DFT results

Re2Zn5N8 (space group P-42m, #111) was studied in r2SCAN, where its volume equals 12.7 Å³ per atom.
Within r2SCAN, Ga2Ni3Ge (space group P2_12_12_1, #19) is found to have a volume of 12.3 Å³ per atom.
Nb8LaO14 (space group Pbam, #55) was studied in r2SCAN, where its volume equals 12.3 Å³ per atom.
MgCa2N2 (space group Cmc2_1, #36) was studied in r2SCAN, where its volume equals 14.8 Å³ per atom.
Within r2SCAN, B9C3N8 (space group Pm, #6) is found to have a volume of 9.4 Å³ per atom.
Within r²SCAN+rVV10, Mo3N4 (space group P6_3/mmc, #194) (ISPIN = 1) is found to have a volume of 9.8 Å³ per atom.
Within HSE06+D3, BeCuAgSiTe4 (space group I-4, #82) is found to have a volume of 25.2 Å³ per atom.
Within r2SCAN, TiZrSr2N4 (space group P4mm, #99) is found to have a volume of 15.7 Å³ per atom.
Experimentally, Mg4Nb2O9 (P-3c1) has a volume of 10.79 Å³/atom (diffraction). Within r2SCAN, Mg4Nb2O9 (space group P-3c1) is found to have a volume of 10.7 Å³ per atom.
PbS3 (space group P2_1/m, #11) was studied in r²SCAN+rVV10, where its volume equals 25.4 Å³ per atom.
CaLiP (space group Pnma, #62) was studied in r2SCAN, where its volume equals 19.0 Å³ per atom.
Within r2SCAN, Li4Sr2CaSi2N6 (space group Cm) is found to have a volume of 12.5 Å³ per atom.
RuGe2 (space group C2/m, #12) was studied in r2SCAN, where its volume equals 15.6 Å³ per atom.
Within r2SCAN, W3Ta2Mg2N8 (space group Cmcm, #63) is found to have a volume of 10.3 Å³ per atom.
Within r2SCAN, Pt2GdCa (space group P4/mmm, #123) is found to have a volume of 21.5 Å³ per atom.
Within HSEsol, Be8Mg3PbTe12 (space group P1, #1) is found to have a volume of 25.7 Å³ per atom.
SnPt5CsTe2 (space group Cmmm, #65) was studied in r2SCAN, where its volume equals 23.9 Å³ per atom.
NbMgBiO6 (space group P-42_1m, #113) was studied in r2SCAN, where its volume equals 12.1 Å³ per atom.
Mo2TiInO6 (space group Amm2, #38) was studied in r2SCAN, where its volume equals 14.3 Å³ per atom.
Within r2SCAN, Hf2GaGe (space group Pmma) is found to have a volume of 18.2 Å³ per atom.
BaO (space group I41md) was studied in r2SCAN, where its volume equals 20.3 Å³ per atom.
Ru2LaP2 (space group I4/mmm, #139) was studied in r2SCAN, where its volume equals 17.8 Å³ per atom.
When FeMo2B2 (P4/mbm) is measured, the volume is 10.60 Å³/atom (diffraction). FeMo2B2 (space group P4/mbm, #127) was studied in r2SCAN, where its volume equals 10.5 Å³ per atom.
Experiment gives SbCNS3F6 (P-1) a volume of 16.53 Å³/atom (173 K, diffraction). Within r²SCAN+rVV10, SbCNS3F6 (space group P-1, #2) is found to have a volume of 15.6 Å³ per atom.
Pt2VN (space group R3m, #160) was studied in r2SCAN, where its volume equals 12.1 Å³ per atom.
Ti15AuO32 (space group P-1, #2) was studied in r²SCANh, where its volume equals 10.4 Å³ per atom.
Co3Th (space group Cmcm, #63) was studied in r2SCAN, where its volume equals 16.1 Å³ per atom.
Be2Zn2MgTe5 (space group C2, #5) was studied in r2SCAN, where its volume equals 27.0 Å³ per atom.
ε-Fe2N-type W2C was studied in r2SCAN, where its volume equals 12.5 Å³ per atom.
Within r2SCAN, UTh2Sm2O10 (space group R-3m, #166) is found to have a volume of 13.9 Å³ per atom.
Within revTPSS, TiCrN2 (space group I4_1/amd, #141) is found to have a volume of 9.1 Å³ per atom.
Within r2SCAN, AlTaFe2 (space group I4/mmm, #139) is found to have a volume of 12.6 Å³ per atom.